Q: What does HSEsol give for NaCs2SbCl6 (P4/mmm, #123) (P4/mmm-ordered, unlike-pair fraction 67%) (remark: doubtful: it includes the strain energy of another functional's geometry)?
A: The energy relative to the ordered Fm-3m structure is 65.14 meV atom⁻¹.

Q: What does DFT-PBE give for silicon carbide (P-6m2, #187)?
A: The DOS within ~0.2 eV of EF is 0.285 states/eV per atom, the average Fermi velocity is 10.76 10⁵ m/s and the ΔE (vs. P3m1 phase) is 1304 meV atom⁻¹.

Task: estimate the PBE+D3(BJ) result for CdSnO2 (Cm, #8) (Cm-ordered, unlike-pair fraction 33%).
Answer: DOS within ~0.4 eV of EF 0.084 states/eV per atom and ΔE relative to the Cm ordered structure (100% unlike pairs) 100.8 meV atom⁻¹

Q: What does MACE-MPA-0+D3(BJ) (machine-learned potential) give for MoWSe2Te2 (P3m1, #156)?
A: The cell volume per atom is 23 Å^3/atom.

Q: What does DFT (LDA) give for PdZrSe4 (P2/m, #10)?
A: The cell volume per atom is 21 Å^3/atom.

Q: What does DFT-PBE give for A15 niobium-germanium (Pm-3n, #223)?
A: The DOS within ~0.2 eV of EF is 1.423 states/eV per atom.

Q: What does DFT (LDA) give for BiRb6As (P4/mmm, #123)?
A: The elastic constant C33 is 24.81 GPa, the elastic constant C44 is 17.48 GPa, the ν_VRH is 0.284, the longitudinal acoustic velocity (polycrystalline average) is 2.715 km s⁻¹, the transverse elastic wave velocity in the polycrystal is 1.491 km s⁻¹ and the Debye characteristic temperature from elastic data is 148.3 K.

Q: What does DFT-PBE give for Bi2MgO5 (Cmcm, #63) (under 6 GPa pressure)?
A: The cell volume per atom is 16 Å^3/atom.

Q: What does DFT (LDA) give for a free-standing 2D crystal of In3BiSe2Te4 (remark: doubtful)?
A: The VBM depth below vacuum is 5.7 eV.

Q: What does SevenNet-l3i5 (machine-learned potential) give for PbGe2SiO8 (C2) (-0.5% uniaxial strain along [100])?
A: The energy relative to the unstrained structure is 0.024 meV atom⁻¹ and the longitudinal stress in uniaxial tension (+) or compression (−) is -0.097 GPa.

Task: estimate the DFT-PBEsol result for CuCoTi2 (P4/mmm, #123) (+1% biaxial strain parallel to (100), zero out-of-plane strain) (remark: doubtful).
Answer: net magnetic moment μ 0.1 μB/atom

Task: estimate the DFT-r2SCAN result for ScAl3N4 (Cm).
Answer: mean bond length between the Sc site and its 4 nearest neighbours 2.061 Å

Task: estimate the DFT-r2SCAN result for SnSi7 (P3m1, #156) (+2.4% uniaxial deformation along [0001]).
Answer: DOS within ~0.2 eV of EF 0.079 states/eV per atom, energy relative to the unstrained structure 7.457 meV atom⁻¹ and longitudinal stress in uniaxial tension (+) or compression (−) 4.487 GPa

Task: estimate the WC result for NaGe5 (P-421m, #113).
Answer: DOS within ~0.4 eV of EF 0.199 states/eV per atom

Q: What does DFT-PBEsol give for zirconium silicon sulfide (P4/nmm, #129) (-0.8% biaxial strain parallel to (110))?
A: The lattice strain perpendicular to the (110) planes is 0.325 %.

Q: What does DFT-r2SCAN give for AlIn2As3 (P3m1, #156)?
A: The elastic constant C33 is 123.9 GPa, the elastic constant C44 is 29.04 GPa, the ν_VRH is 0.276, the empirical Vickers hardness estimate is 5.008 GPa, the longitudinal acoustic velocity (polycrystalline average) is 4.621 km s⁻¹ and the transverse elastic wave velocity in the polycrystal is 2.570 km s⁻¹.

Task: estimate the GFN1-xTB (tight binding) result for Ga2Al2As3Bi (Pm) (-1% uniaxial strain along [100]).
Answer: cell volume per atom 26 Å^3/atom

Q: What does PET-OMAD-S (machine-learned potential) give for TiCaNP (R3m, #160)?
A: The wavenumber of the lowest-lying optical phonon at the Brillouin zone centre (negative if imaginary) is 166.0 1/cm.

Task: estimate the HSE06@PBE result for Ga2Al3P5 (Imm2).
Answer: calculated direct band gap 2.435 eV

Q: What does DFT-PBEsol give for Hf2S2SeTe (Pm) (-0.5% uniaxial strain along [010])?
A: The calculated bandgap energy is 0.0 eV.

Q: What does DFT-PBE give for Sn3ZrS8 (R-3m, #166) (+1.6% uniaxial deformation along [0001])?
A: The cell volume per atom is 25 Å^3/atom.

Q: What does DFT-PBEsol give for Ti3SrBa2O9 (Cm, #8) (-0.5% biaxial strain parallel to (001))?
A: The calculated bandgap energy is 2.1 eV.

Q: What does DFT-PBEsol give for Zn5S4Se (R3m, #160) (+2% uniaxial deformation along [0001])?
A: The cell volume per atom is 20 Å^3/atom.

Q: What does PET-OMat-S (machine-learned potential) give for a free-standing 2D crystal of SnTiSe4 (+0.75% in-plane biaxial strain)?
A: The energy relative to the unstrained structure is 0.949 meV atom⁻¹ and the mean in-plane stress (σxx + σyy)/2 (negative in compression) is 0.491 N/m.

Q: What does CHGNet 0.3.0 (machine-learned potential) give for theta-alumina?
A: The cell volume per atom is 10 Å^3/atom.
Experiment gives it a volume of 9.37 Å³/atom (diffraction).

Task: estimate the PET-OMat-S (machine-learned potential) result for half-Heusler LiMgP (F-43m) (+0.5% uniaxial strain along [110]).
Answer: cell volume per atom 18 Å^3/atom

Task: estimate the DFT-PBEsol result for CaMgO2 (Pmn21, #31).
Answer: incompressibility 102 GPa

Q: What does DFT (LDA) give for Ge2SSe (Pmn21, #31)?
A: The reciprocal of the direction-averaged inverse hole effective mass is 0.307 mₑ, the shear modulus (VRH average) is 28.22 GPa, the Young's modulus E in the Hill approximation is 68.96 GPa and the ν_VRH is 0.222.

Task: estimate the DFT-PBEsol result for a sheet of BN.
Answer: VBM depth below vacuum 5.9 eV

Q: What does DFT-r2SCAN give for In10GaPb (C2)?
A: The DOS within ~0.4 eV of EF is 0.448 states/eV per atom.

Task: estimate the DFT-PBEsol result for InGa3Sb4 (P3m1, #156) (remark: doubtful).
Answer: elastic constant C44 21.36 GPa, ν_VRH 0.279, empirical Vickers hardness estimate 3.754 GPa, longitudinal acoustic velocity (polycrystalline average) 3.801 km s⁻¹, transverse elastic wave velocity in the polycrystal 2.106 km s⁻¹ and Debye characteristic temperature from elastic data 224.7 K

Q: What does DFT-PBE give for Fe2Si5 (P4/mmm, #123) (-1.5% biaxial strain parallel to (001))?
A: The lattice strain perpendicular to the (001) planes is 0.636 %.